{"compound": "zinc-blende indium monoantimonide", "expt.": "volume 33.85 Å³/atom (diffraction)", "method": "GGA-PBEsol", "mean atomic volume [Å3/atom]": 34.3}
{"compound": "orthorhombic zirconium(IV) silicate", "space_group": "#44", "expt.": "ZrSiO4 (I41/amd): volume 10.90 Å³/atom (diffraction)", "method": "SevenNet-0+D3(BJ) (machine-learned potential)", "mean atomic volume [Å3/atom]": 24.1}
{"compound": "SrPbHfTiO6", "space_group": "I-4", "system": "+2% biaxial strain in the (100) plane", "method": "MACE-MPA-0 (machine-learned potential)", "mean atomic volume [Å3/atom]": 13.6}
{"compound": "trigonal AlInN2", "space_group": "#156", "system": "+1% uniaxial strain along [0001]", "method": "PET-MAD-S 1.6 (machine-learned potential)", "mean atomic volume [Å3/atom]": 12.9}
{"compound": "monoclinic Cs2Ge2Cl3Br3", "space_group": "#8", "method": "DFT-LDA", "mean atomic volume [Å3/atom]": 29.6}
{"compound": "monoclinic Ga3As2Sb", "space_group": "#10", "method": "r²SCAN", "mean atomic volume [Å3/atom]": 20.5}
{"compound": "orthorhombic TaYBa2F12", "space_group": "#21", "system": "-1% uniaxial strain along [010]", "method": "GGA-PBEsol", "mean atomic volume [Å3/atom]": 15.3}
{"compound": "Cu3Au-type InPt3", "expt.": "volume 15.86 Å³/atom (diffraction)", "method": "DFT-LDA", "mean atomic volume [Å3/atom]": 15.6}
{"compound": "ScSb", "space_group": "P63/mmc", "expt.": "ScSb (Fm-3m): volume 24.87 Å³/atom (diffraction)", "method": "PET-OMat-S (machine-learned potential)", "mean atomic volume [Å3/atom]": 31.7}
{"compound": "rhombohedral Al10CoMo", "space_group": "#148", "method": "EAM (force field)", "remark": "doubtful: it relaxed to a cell whose proportions differ from the given one's by over 8%", "mean atomic volume [Å3/atom]": 16.3}
{"compound": "tetragonal Ru2ScLiO6", "space_group": "#121", "method": "r²SCAN", "mean atomic volume [Å3/atom]": 10.9}
{"compound": "Al2Ti5C3 MAX phase", "system": "-1% biaxial strain in the (10-10) plane", "method": "PET-MAD-S 1.6 (machine-learned potential)", "mean atomic volume [Å3/atom]": 13.0}
{"compound": "BaPdO2", "space_group": "P4/mmm", "method": "GGA-PBEsol", "mean atomic volume [Å3/atom]": 15.7}
{"compound": "rock-salt tin antimonide", "expt.": "volume 28.79 Å³/atom (diffraction)", "method": "PET-OMAD-S (machine-learned potential)", "mean atomic volume [Å3/atom]": 28.1}
{"compound": "monoclinic ZnMg7O8", "space_group": "#10", "system": "at 1.5 GPa", "method": "GGA-PBE", "mean atomic volume [Å3/atom]": 9.6}
{"compound": "rhombohedral SnAg2", "space_group": "#166", "method": "GGA-PBEsol", "mean atomic volume [Å3/atom]": 19.5}
{"compound": "monoclinic Al5GaP6", "space_group": "#8", "system": "+3% biaxial strain in the (100) plane", "method": "PET-MAD-S 1.6 (machine-learned potential)", "mean atomic volume [Å3/atom]": 21.1}
{"compound": "orthorhombic PbCrRbO4", "space_group": "#62", "method": "PBE+U", "mean atomic volume [Å3/atom]": 17.9}
{"compound": "trigonal Ni3Co5SiGe3", "space_group": "#156", "system": "at 12 GPa", "method": "PET-OMat-S (machine-learned potential)", "mean atomic volume [Å3/atom]": 10.9}
{"compound": "trigonal Ta2ZrC3", "space_group": "#164", "system": "+0.8% uniaxial strain along [0001]", "method": "r²SCAN+SOC", "mean atomic volume [Å3/atom]": 11.7}
{"compound": "orthorhombic SnIn3Au4", "space_group": "#25", "system": "+1.5% biaxial strain in the (010) plane", "method": "PET-OMat-S (machine-learned potential)", "mean atomic volume [Å3/atom]": 22.1}
{"compound": "trigonal PbSiC2", "space_group": "#156", "method": "PBE+D3(BJ)", "mean atomic volume [Å3/atom]": 14.3}
{"compound": "hexagonal AuLa3", "space_group": "#194", "method": "GGA-PBEsol", "mean atomic volume [Å3/atom]": 28.2}
{"compound": "monoclinic Ni2CoB3", "space_group": "#12", "method": "BLYP", "mean atomic volume [Å3/atom]": 8.4}
{"compound": "monoclinic MoWSi4", "space_group": "#3", "system": "+0.5% biaxial strain in the (100) plane", "method": "PET-OMat-S (machine-learned potential)", "mean atomic volume [Å3/atom]": 13.7}
{"compound": "rhombohedral barium metatitanate", "space_group": "#160", "system": "+1.6% biaxial strain in the (0001) plane", "expt.": "unstrained BaTiO3 (R3m): volume 12.83 Å³/atom (diffraction)", "method": "rigid-ion Morse (force field)", "remark": "doubtful", "mean atomic volume [Å3/atom]": 13.1}
{"compound": "1T-SnSe2", "space_group": "P-3m1", "system": "+1.2% biaxial strain in the (0001) plane", "expt.": "unstrained SnSe2 (P-3m1): volume 25.64 Å³/atom (diffraction)", "method": "PBE+D3(BJ)", "mean atomic volume [Å3/atom]": 25.7}
{"compound": "trigonal NbSi5C6", "space_group": "#156", "method": "GGA-PBE", "mean atomic volume [Å3/atom]": 11.1}
{"compound": "Mn2NF", "space_group": "R-3m", "method": "GGA-PBEsol", "remark": "not the ground state", "mean atomic volume [Å3/atom]": 10.1}
{"compound": "rhombohedral ZnNi", "space_group": "#166", "system": "started as CuPt type", "expt.": "ZnNi (Pm-3m): volume 12.30 Å³/atom (diffraction)", "method": "WC", "mean atomic volume [Å3/atom]": 11.6}
{"compound": "trigonal Ga3PAs2", "space_group": "#156", "system": "+1% biaxial strain in the (0001) plane", "method": "PET-MAD-S 1.6 (machine-learned potential)", "mean atomic volume [Å3/atom]": 22.3}
{"compound": "monoclinic CdCoSb2S2", "space_group": "#6", "system": "-3% biaxial strain in the (001) plane", "method": "PET-OMat-S (machine-learned potential)", "mean atomic volume [Å3/atom]": 20.4}